## rhombohedral C2 Ta1 Zr1 (R-3m, #166), +4.5% shear strain between [1-100] and [0001]
PW91 results
theoretical E_g: 0.00 eV

## InAlO3 (I4/mcm)
LDA results
theoretical E_g: 0.90 eV

## trigonal Mo2 N4 W1 Zr1 (P-3m1, #164), -0.5% biaxial strain in the (11-20) plane
PBE results
theoretical E_g: 0.00 eV

## hexagonal Na1 Nb1 S2 (P6_3/mmc, #194)
r2SCAN results
theoretical E_g: 0.81 eV

## rhombohedral Au1 Cl6 Li5 (R3, #146)
revPBE results
theoretical E_g: 2.81 eV

## rhombohedral O2 Sr1 Zr1 (R3m, #160)
r2SCAN results
theoretical E_g: 0.52 eV

## monoclinic Ge4 Sn1 Te5 (Cm, #8)
HSE06@PBE results
theoretical E_g: 0.62 eV

## monoclinic Mg1 O3 Zn2 (C2/m, #12), -0.8% uniaxial strain along [100]
LDA results
theoretical E_g: 1.80 eV
measured: Mg1 O3 Zn2 (alloy, P63mc): band gap 3.99 eV (film, optical transmission)

## rutile stannic oxide
PBEsol results
remark: doubtful
theoretical E_g: 1.00 eV
measured: band gap 3.5 eV (approximate)

## GaB2N3 (Imm2), +1.6% biaxial strain in the (001) plane
HSE06@PBE results
theoretical E_g: 4.32 eV

## hexagonal Mo1 Si1 Zr1 (P-62m, #189)
PBEsol results
theoretical E_g: 0.00 eV

## Ga6PAs2Sb3 (Pm)
PW91 results
theoretical E_g: 0.00 eV

## tetragonal Bi1 Cl2 Pr1 Se2 (P4mm, #99), on the lattice of PrBiTe2Cl2
HSE06 results
theoretical E_g: 1.98 eV

## monoclinic N4 Nb1 O4 Ta3 (Cm, #8)
rSCAN results
theoretical E_g: 2.28 eV

## ZrTa2HfN4 (Cmmm), at 3 GPa
WC results
theoretical E_g: 0.00 eV

## Ni2GeSi (Pmc21), +1% biaxial strain in the (010) plane
PBEsol results
theoretical E_g: 0.00 eV